{"compound": "HgZnCdSe3", "space_group": "Cc, #9", "system": "under uniaxial strain of +2% in the [010] direction, other dimensions fixed", "method": "Stillinger-Weber (force field)", "remark": "without LO-TO splitting", "maximum zone-center phonon frequency (no LO-TO splitting) [cm⁻¹]": 305}
{"compound": "CuGaAl", "space_group": "F-43m, #216", "method": "r²SCAN", "remark": "without LO-TO splitting", "maximum zone-center phonon frequency (no LO-TO splitting) [cm⁻¹]": 267}
{"compound": "Ba2IrBiO6", "space_group": "P-1", "method": "SevenNet-l3i5 (machine-learned potential)", "remark": "without LO-TO splitting", "maximum zone-center phonon frequency (no LO-TO splitting) [cm⁻¹]": 655}
{"compound": "rhombohedral Bi2Se3", "system": "+2.4% strain applied along the [11-20] axis", "method": "r2SCAN+D3(BJ)", "remark": "without LO-TO splitting", "maximum zone-center phonon frequency (no LO-TO splitting) [cm⁻¹]": 180, "experiment": "unstrained Bi2Se3 (R-3m): highest zone-centre phonon 173 cm⁻¹ (Raman)"}
{"compound": "Sr6Ca2N4Se", "space_group": "R3m, #160", "method": "HSE", "remark": "without LO-TO splitting", "maximum zone-center phonon frequency (no LO-TO splitting) [cm⁻¹]": 445}
{"compound": "L12 MnNi3", "space_group": "Pm-3m, #221", "system": "(001)-plane biaxial strain: -0.8%", "method": "HSE", "remark": "without LO-TO splitting", "maximum zone-center phonon frequency (no LO-TO splitting) [cm⁻¹]": 295}
{"compound": "beta-ZrSi", "space_group": "Cmcm, #63", "system": "+1.2% strain applied along the [010] axis", "method": "GGA-PBEsol", "remark": "without LO-TO splitting", "maximum zone-center phonon frequency (no LO-TO splitting) [cm⁻¹]": 404}
{"compound": "ordered Al0.5In0.5GaS2Se", "space_group": "P1, #1", "system": "+0.8% strain applied along the [010] axis", "method": "GGA-PBEsol", "remark": "without LO-TO splitting", "maximum zone-center phonon frequency (no LO-TO splitting) [cm⁻¹]": 423}